First-principles data

crystal, symmetry, system, observed, method, remark, computed bandgap energy [eV]
SnCu2Tl2S4, Ibam, -, band gap = 1.4 eV (powder), "HSE06, corrected for spin-orbit coupling", -, 1.1
rock-salt KBr, Fm-3m, structure relaxed with r2SCAN+rVV10, band gap = 7.5 eV, G0W0 from PBE, -, 7.3
MgCaSi, Pnma, -, band gap = 0.26 eV (photoemission), vdW-DF-cx, -, 0.0
B1 MgO, -, -, band gap = 7.8 eV (magnesia), r2SCAN+D4, -, 5.8
ZrSeS, P3m1, on the r2SCAN+rVV10 structure, "ZrSeS (P-3m1): band gap = 1.46 eV (single crystal, n-type, approximate)", PBE0, -, 1.9
SbSeI, Pnma, structure relaxed with r2SCAN+rVV10, optical gap = 1.63 eV (optical absorption), LC-ωPBE, -, 6.2
ZB InP, -, structure relaxed with r2SCAN+rVV10, "band gap = 1.34 eV (zincblende, 300 K, direct)", mBJ, -, 1.6
MnGeP2 chalcopyrite, -, r2SCAN-optimized structure, -, CAM-B3LYP, -, 4.5
Ba2V4Te3O18, C2/c, on the r2SCAN structure, -, GLLB-SC, -, 4.3
SmNaP2S6, P21/c, -, -, PBE0, 4f levels left out, 4.6
rhombohedral B4C, R-3m, -, "band gap = 2.1 eV (rhombohedral, 298 K, listed as direct)", SCAN, -, 1.9
spinel Cr2CdO4, Fd-3m, -, -, rVV10, -, 1.2